Experiment gives NaOCN (R3m) a formation enthalpy of -405 kJ/mol (298.15 K, critically evaluated thermochemical data). According to DFT-r2SCAN, NaOCN in R3m, no. 160 has an enthalpy of formation of -1.0 eV per atom.
At the DFT-PBE level, K<sub>6</sub>AsI<sub>3</sub> in P2<sub>1</sub>/c, no. 14 shows a total magnetic moment per atom of 0.0 μB/atom.
Measurements on SrO (NaCl type, Fm-3m) find a formation enthalpy of -592 kJ/mol, or -3.068 eV/atom (298 K). According to DFT-HSE06, SrO in P6<sub>3</sub>/mmc, no. 194 has an enthalpy of formation of -2.7 eV per atom.
At the r²SCAN+rVV10 level, Pb<sub>5</sub>I<sub>2</sub>F<sub>8</sub> in R3m, no. 160 shows a volumetric mass density of 8.03 g cm⁻³, an E<sub>hull</sub> (compound itself excluded from the hull) of 46 meV/atom and a cohesive energy of the solid of 3.89 eV per atom.